Simulation summary

[DFT-r2SCAN] CdZnTe2 in P3m1: mean electron mass = 0.11 electron masses
[DFT-PBEsol] LiAg2Sn in P4/mmm: volume = 18 Å³ per atom [experiment: LiAg2Sn (Fm-3m): volume 17.90 Å³/atom (293 K, diffraction)]
[MACE-MPA-0 (machine-learned potential)] MgZn4O8 in F-43m, cubic: lowest optical phonon at the zone centre (negative if imaginary) = 65.30 cm⁻¹
[PET-OMAD-S (machine-learned potential)] Zr2Ge2SeS in P4mm, tetragonal: volume = 18 Å³ per atom
[DFT (LDA)] chromium(II) fluoride in P21/c, monoclinic: net moment = 1.3 μB per atom
[DFT-PBE] MoSe2, sheet, on the lattice of MoS2: calculated smallest direct gap = 1.967 eV
[DFT-PBEsol] scandium bismuthide in Fm-3m, cubic, in the unit cell of ScSb: bulk modulus = 89 GPa
[Stillinger-Weber (force field)] 8H-ZnS in P63mc: volume = 20 Å³ per atom [experiment: volume 19.71 Å³/atom (8-layer polytype, diffraction)]
[RPBE] GeSc2Se2Te2, sheet (remark: doubtful): work function = 4.3 eV
[DFT-r2SCAN] ScAlB2N4 in P1, P1 order with 56% unlike pairs (remark: doubtful: it includes the strain energy of another functional's geometry): energy of formation = -1.4 eV per atom
[DFT-PBEsol] TaVN2 in P-6, hexagonal, +1.5% axial strain in the [1-100] direction: volume = 10 Å³ per atom
[MACE-MPA-0 (machine-learned potential)] LuTiSO6 in P312, trigonal: bulk modulus = 155 GPa
[DFT-PBE] Ge2Bi2Te5 in Cm, monoclinic: shortest distance from Bi to its first shell of neighbours = 2.962 Å, longest distance from Bi to its first shell of neighbours = 3.406 Å
[DFT-r2SCAN] trimanganese carbide in Pnma, orthorhombic: energy of formation = 0.2 eV per atom [experiment: formation enthalpy -15.1 kJ/mol (298 K)]
[DFT-PBEsol] Ti3Nb3Al2C4 in P-3m1, trigonal, +2% biaxial strain parallel to (0001): density of states within about 0.4 eV of the Fermi level = 0.322 states/eV per atom, energy relative to the unstrained cell = 10.74 meV/atom, mean in-plane stress, positive in tension = 6.489 GPa
[DFT-PBE] Pb3S2Se in I4/mmm, tetragonal: energy of formation = -0.5 eV per atom
[DFT-PBEsol] ordered AlP0.25Sb0.75 in Cm, monoclinic: energy of formation = -0.2 eV per atom
[DFT-PBE] ordered Zr0.5Ti0.5N in P4/mmm, tetragonal, +3% strain along [001], no Poisson relaxation: lowest optical phonon at the zone centre (negative if imaginary) = 208.4 cm⁻¹
[MACE-MPA-0 (machine-learned potential)] CoPd in P4/mmm, +1% biaxial strain in the (001) plane: volume = 14 Å³ per atom
[DFT-PBEsol] SnGeSi4O12 in C2, monoclinic, -0.8% biaxial strain parallel to (001): mean electron mass = 0.73 electron masses
[DFT-PBE] tetragonal double perovskite Sr2GaSbO6: lattice constant a = 5.595 Å, lattice constant c = 8.116 Å, density = 6.049 g/cm³, mean distance to the nearest neighbour = 2.127 Å [experiment: a = 5.54, c = 7.9 Å (B-site ordered tetragonal double perovskite, 300 K, laboratory powder XRD), density 6.22 g/cm³ (tetragonal)]
[DFT-PBEsol] Ti2NbVSi4 in Pmmm, orthorhombic, -1.5% biaxial strain parallel to (001): volume = 14 Å³ per atom
[DFT-PBE] Mg10GeBi in C2, monoclinic: volume = 23 Å³ per atom
[DFT-r2SCAN] Ga6P5As in P3m1, trigonal: mean electronic relative permittivity = 9.634